Computed values

With GGA-PBEsol, we obtain for GeSi$_5$ [C2/m, monoclinic] (uniaxially strained by -1.5% along [001]) a longest distance from Ge to its first shell of neighbours of 2.441 Å and a mean transverse strain of 0.244 %.
With HSE, we obtain for K2PdC2 [P-3m1] (-1.2% uniaxial strain along [0001]) a theoretical band gap of 2.15 eV. As measured, K2PdC2 (P-3m1) has an optical gap of 2.55 eV (at the absorption edge's inflection point, at an unstated temperature, by diffuse reflectance, on a powder).
With GGA-PBEsol, we obtain for Sn$_3$Pb$_9$Si$_4$ [P3m1, trigonal] a formation energy of 0.38 eV per atom.
Calculations on Zr$_6$NbN$_7$ [R-3m, rhombohedral] ((0001) in-plane biaxial strain of -1.5%) with BLYP yield a density of states within about 0.4 eV of the Fermi level of 0.335 states/eV per atom.
Calculations on MgZn$_2$Te$_3$ [P3m1, trigonal] ((11-20) in-plane biaxial strain of +1.6%) with r²SCAN yield a lattice constant a of 4.432 Å, a lattice constant c of 22.06 Å, a density of 4.827 g/cm³, a mean distance to the nearest neighbour of 2.691 Å, a shortest distance from Mg to its first shell of neighbours of 2.756 Å and a longest distance from Mg to its first shell of neighbours of 2.837 Å.
Calculations on BaS$_2$ [I4/mmm, tetragonal] with PBE+D3 (remark: without LO-TO splitting) yield a highest zone-center phonon of 476 cm⁻¹. Measurements on BaS2 (C2/c) find a highest zone-centre phonon of 474 cm⁻¹ (nanostructure, Raman).
Calculations on Rb2MnF6 [Fm-3m] with GGA-PBEsol yield a volume of 16.8 Å³ per atom. As measured, it has a volume of 16.64 Å³/atom (diffraction).
With r2SCAN+rVV10, we obtain for MgPbO$_2$ [P4mm, tetragonal] a volume of 17.2 Å³ per atom.
With GGA-PBEsol, we obtain for TaW$_2$CN$_2$ [Amm2, orthorhombic] (using the VW$_2$CN$_2$ cell parameters) a density of states within about 0.2 eV of the Fermi level of 0.306 states/eV per atom.
Calculations on HfV$_4$N$_5$ [Immm, orthorhombic] with GGA-PBE yield a density of states within about 0.2 eV of the Fermi level of 0.693 states/eV per atom.
With SevenNet-0+D3(BJ) (machine-learned potential), we obtain for InGaSeTe [R3m] a shear modulus (Hill average) of 8.56 GPa, a Young's modulus (Hill average) of 23.20 GPa, an elastic constant C11 of 42.90 GPa, an elastic constant C12 of 20.40 GPa, an elastic constant C13 of 16.92 GPa and an elastic constant C33 of 46.47 GPa.
With GGA-PBEsol, we obtain for Y$_3$CCl$_5$ [P-62m, hexagonal] a volume of 22.5 Å³ per atom.
With r²SCAN, we obtain for Al$_3$PAs$_2$ [I-4m2, tetragonal] (uniaxially strained by +2.25% along [100]) a volume of 22.3 Å³ per atom.
Calculations on MgGeO$_3$ [R-3, rhombohedral] (using the MgTiO$_3$ cell parameters) with GGA-PBE yield an electron effective mass of 0.31 electron masses.
With GFN1-xTB (tight binding), we obtain for Ge$_3$Si$_2$C [P3m1, trigonal] ((11-20) plane strained biaxially by +2%, remaining dimensions unchanged) a theoretical band gap of 0.00 eV.
Calculations on calcite-type GaBO$_3$ [R-3c, rhombohedral] with r2SCAN+rVV10 yield a volume of 8.5 Å³ per atom. In the lab, it shows a volume of 8.53 Å³/atom (100 K, diffraction).